Computed values

C10H8Br2Cl2N2Pt (P-1) by revTPSS -> calculated bandgap energy 2.1 eV
corundum-type vanadium trioxide (R-3c) by r²SCAN-L -> average DOS within approximately ±0.2 eV of the Fermi level 0.675 states/eV per atom, spin polarization near the Fermi level 99.91 %, maximum atom-resolved spin moment 1.882 μB; vs measured: ordered moment 1.2 μB (for V)
Al4Ir5W (P4/mmm) by hybrid DFT (HSE06) -> formation energy per atom -1.0 eV/atom
PtPd2Au (P4/mmm), +3% biaxial strain in the (001) plane, other dimensions held by rMS-RPBEl -> average DOS within approximately ±0.2 eV of the Fermi level 1.532 states/eV per atom, average electron speed at the Fermi level 2.566 10⁵ m/s, energy relative to the unstrained structure 33.00 meV atom⁻¹, mean biaxial stress (tension positive) 10.50 GPa
AlIn2Sb2As (Cm) by hybrid DFT (HSE06) -> calculated bandgap energy 0.8 eV
VTa2HfS8 (P2/m) by vdW-DF2 -> magnetization M 0.1 μ_B/atom
HfVSe4 (P21/m), no spin by DFT (LDA) (remark: doubtful: it includes the strain energy of another functional's geometry) -> relative energy vs. FM start 13.01 meV per V atom
TaLu2LaO7 (Cmcm), under biaxial strain of +1.5% in the (001) plane by r²SCAN0 -> calculated bandgap energy 6.2 eV
Al2CdTe4 (P-42m) by DFT (LDA) -> compression modulus 37 GPa
Ni5Lu (P6/mmm) by DFT (LDA) -> average DOS within approximately ±0.2 eV of the Fermi level 1.226 states/eV per atom, spin polarization near the Fermi level -5.66 %, maximum atom-resolved spin moment 0.186 μB
Al2Ga3Zr3 (Pmmm) by DFT-PBEsol -> average DOS within approximately ±0.2 eV of the Fermi level 0.494 states/eV per atom, Voigt–Reuss–Hill shear modulus 66.83 GPa, Hill-averaged Young's modulus 166.2 GPa, isotropic Poisson ratio (VRH) 0.243, polycrystalline longitudinal elastic wave velocity v_l 5.600 km s⁻¹, transverse acoustic velocity v_T in polycrystalline form 3.262 km s⁻¹
HfSrTeO6 (P312) by DFT-PBEsol -> Voigt–Reuss–Hill shear modulus 44.24 GPa, Hill-averaged Young's modulus 114.8 GPa, C11 217.8 GPa, C12 109.8 GPa, C13 52.01 GPa
cubic zinc telluride by DFT (r2SCAN) -> average electron effective mass 0.11 m_e; vs measured: electron mass 0.13 m_e
Co3Rh5 (P4/mmm) by PET-OMat-S (machine-learned potential) -> compression modulus 121 GPa
Zr2TiAg3 (P4/mmm), on the lattice of Zr2TiZn3 by PBEsol+DMFT -> largest screened d-shell local moment in the paramagnetic phase 0.648 μB, largest equal-time local magnetic moment of any d shell 1.780 μB, effective mass enhancement 1.289
Al4CuIr3La2 (P-4m2) by hybrid DFT (HSE06) -> average DOS within approximately ±0.2 eV of the Fermi level 0.572 states/eV per atom
YLaRb2O4 (P2/m) by hybrid DFT (HSE06) -> onset of the high-absorption region (α ≥ 10/μm) 5.617 eV, spectral reflectance at 589 nm 8.654 %, index of refraction at 589 nm 1.834, Im(ñ) at 589 nm 0.000, index of refraction at 193 nm 2.196, Im(ñ) at 193 nm 0.319
PdCaCl4 (I4/mcm) by optPBE-vdW -> formation energy per atom -1.6 eV/atom
yttrium vanadate (YVO4) (I41/amd), under biaxial strain of +1% in the (100) plane by DFT-PBEsol -> hole eff. mass (directional harmonic avg.) 4.224 m_e, energy relative to the unstrained structure 2.421 meV atom⁻¹, mean biaxial stress (tension positive) 3.118 GPa
NiSrCl6 (R-3) by M06-SX -> average electron effective mass 2.00 m_e
ilmenite-type ZnSnO3 (R-3) by DFT (LDA) (remark: doubtful: it includes the strain energy of another functional's geometry) -> formation energy per atom -1.8 eV/atom
ZnK4AsP (R3m) by DFT (LDA) (remark: doubtful) -> hole eff. mass (directional harmonic avg.) 2.212 m_e
BaMnBi2O8 (C2/m) by hybrid DFT (HSE06) -> volume 16 Å^3/atom
BiAg3Se4 (Fmm2) by DFT (r2SCAN) -> cell parameter a 8.622 Å, b-axis lattice constant 8.635 Å, lattice parameter c 12.16 Å, D_calc 6.226 g cm⁻³, average nearest-neighbor distance 2.625 Å
calcium thioaluminate (CaAl2S4) (I422), +0.8% uniaxial strain parallel to [100] by hybrid DFT (HSE06) (remark: doubtful) -> hole eff. mass (directional harmonic avg.) 1.049 m_e
Pt5Se6Te4 (P-3m1), -0.75% uniaxial strain parallel to [1-100] by rVV10 -> volume 23 Å^3/atom
L10 RhTi, [100], [001] shear strain component = +1.5% by DFT (LDA) -> average DOS within approximately ±0.2 eV of the Fermi level 1.220 states/eV per atom, average electron speed at the Fermi level 3.587 10⁵ m/s, energy relative to the unstrained structure 0.497 meV atom⁻¹, τ 0.841 GPa
Au2PtSc3 (P4/mmm) by MACE-MPA-0 (machine-learned potential) -> volume 19 Å^3/atom
CoVGe (Pnma), +2% (100) biaxial strain, out-of-plane dimension fixed by DFT (r2SCAN) (remark: doubtful) -> energy relative to the unstrained structure 14.52 meV atom⁻¹
Mg2C3 (Pnnm), -2% biaxial strain in the (001) plane by PET-OMat-S (machine-learned potential) -> volume 13 Å^3/atom
AsFCl2 (Cm) by rev-vdW-DF2 -> cell parameter a 6.016 Å, lattice parameter c 4.228 Å, D_calc 2.729 g cm⁻³, average nearest-neighbor distance 2.019 Å, conventional-cell β 132.0 deg
TiAg (R-3m) by HSE12s -> average DOS within approximately ±0.4 eV of the Fermi level 1.034 states/eV per atom